Simulation summary

We ran DFT-r2SCAN on ScZn2Si2 [I4/mmm] (without spin polarization) and found that its atomic volume is 16.2 Å³ per atom.
We ran DFT-PBE on Mn4Pt3Sb4 [P-43m] and found that its atomic volume is 20.6 Å³ per atom.
We ran DFT-HSE06 on LiBePO4 [R3] and found that its atomic volume is 9.7 Å³ per atom.
When Bi2Se3 [P6_3cm] is calculated with r2SCAN+rVV10, the atomic volume is 30.9 Å³ per atom. As measured, Bi2Se3 (R-3m) has a volume of 28.38 Å³/atom (diffraction).